First-principles data

We ran DFT (LDA) on MnV2O4 (Fd-3m) and found that its spin moment at the Mn site is 3.53 μB and its spin moment at the V site is 0.43 μB. Experimentally, MnV2O4 (Fd-3m) has an ordered moment of 4.2 μB (for Mn, roughly, at 5 K, by neutron diffraction, on a powder) and an ordered moment of 1.3 μB (for V, roughly, at 5 K, by neutron diffraction, on a powder).